1. BaB6 (Pm-3m), +1.5% biaxial strain in the (111) plane: PBEsol lattice constant a 4.279 Å, mass density 4.288 g/cm³, mean NN distance 1.948 Å, minimum first-shell distance around B 1.756 Å, first-shell B bond distance (max.) 1.789 Å, relative change in the (111) interplanar spacing -0.760 %; vs lab value: unstrained BaB6 (Pm-3m): a = 4.268 Å (diffraction); unstrained BaB6 (cubic, Pm-3m): density = 4.36 g/cm³ (289 K)
2. CuRh₂O₄ (#227): PET-OMat-S (machine-learned potential) V/N 11.3 Å³/atom; vs lab value: CuRh2O4 (I41/amd): volume = 10.76 Å³/atom (295 K, diffraction)
3. ZnSnO₂ (#99): rev-vdW-DF2 conduction-band effective mass 0.38 m_0
4. RuPtNi₂Si₄ (#6): r2SCAN electronic density of states near the Fermi level (within about 0.2 eV) 0.327 states/eV per atom